Computed values

Na3SbS4 [I-43m] was studied in r2SCAN meta-GGA, where its calculated minimum direct band gap equals 2.424 eV.
O [Cmcm] (started as Cmcm) was studied in HSE06+D3(BJ) (remark: doubtful: it relaxed to a cell whose proportions differ from the given one's by over 8%), where its calculated minimum direct band gap equals 2.343 eV.
Within HSE06 hybrid DFT, TiRuAl2 [F-43m] is found to have a calculated minimum direct band gap of 0.901 eV and a hole conductivity effective mass (directional harmonic mean) of 0.529 mₑ.
Within HSE06 hybrid DFT, NiPt3S4 [Fmmm] is found to have a calculated minimum direct band gap of 1.235 eV.
Within HSE06 hybrid DFT, LaYO2Te [I4mm] is found to have a calculated minimum direct band gap of 3.052 eV and a hole conductivity effective mass (directional harmonic mean) of 0.459 mₑ.
Hf2TiSSe5 [P3m1] was studied in HSE06+D3, where its calculated minimum direct band gap equals 0.827 eV.
Within rSCAN, BaSrSn4O6 [Amm2] is found to have a calculated minimum direct band gap of 1.004 eV.
Mg2CdZnO4 [Pm] (+0.8% uniaxial strain along [100]) was studied in HSE06@PBE, where its calculated minimum direct band gap equals 2.950 eV.
Within HSE06+D3, CO [Pnma] is found to have a calculated minimum direct band gap of 7.751 eV.
Measurements on AgAlSe2 (I-42d) find a band gap of 2.7 eV (powder, diffuse reflectance). chalcopyrite AgAlSe2 was studied in DFT (PBEsol), where its calculated minimum direct band gap equals 1.060 eV.
BeCdHg4Zn2Te8 [Cm] (at 4 GPa) was studied in r2SCAN meta-GGA, where its calculated minimum direct band gap equals 0.544 eV.
Within TASK, B2Al4As5P [P3m1] is found to have a calculated minimum direct band gap of 0.951 eV.